ZnTe (P63mc), +1% biaxial strain in the (0001) plane; AM05; cell volume per atom 29 Å^3/atom [experiment: unstrained ZnTe (F-43m): volume 28.22 Å³/atom (diffraction)]
tetragonal BaAl₂SnO₆ (P4/mmm, tetragonal); SevenNet-0 (machine-learned potential); lowest optical phonon frequency at Γ (imaginary shown as negative) -80.46 1/cm
TaNb2Ni2Al7 (Cm), +1% biaxial strain in the (100) plane; DFT-r2SCAN; density of states N(E) averaged over approximately E_F ± 0.4 eV 0.583 states/eV per atom; energy difference ΔE with respect to the unstrained lattice 2.715 meV atom⁻¹; average in-plane stress (tensile positive) 2.962 GPa
monoclinic CuAl₂S₃I (Cm, monoclinic); DFT (LDA) (remark: doubtful); directionally averaged hole effective mass (harmonic mean) 1.052 m₀
alpha-V2O5 (Pmmn), +3% shear strain between [001] and [010]; DFT-r2SCAN; directionally averaged hole effective mass (harmonic mean) 2.530 m₀; energy difference ΔE with respect to the unstrained lattice 1.415 meV atom⁻¹; shear stress 1.201 GPa
CrPt2Al4 (R-3m); optB88-vdW (remark: doubtful: it includes the strain energy of another functional's geometry); ΔE_f -0.8 eV/atom
trigonal TiZrTaSe₆ (P3m1, trigonal), biaxial ε_∥ = +1.5%, (0001) plane; rVV10; cell volume per atom 24 Å^3/atom
orthorhombic CuSiO₃ (copper metasilicate) (Pmma, orthorhombic), biaxial ε_∥ = -2.4%, (001) plane; DFT (LDA) (remark: not the ground state); magnetic moment 0.2 μB per atom